wurtzite InP, uniaxial [0001] strain of +3.6% by DFT-PBEsol -> volume per atom 26 A^3/atom [experiment: unstrained InP (F-43m): volume = 25.41 Å³/atom (diffraction)]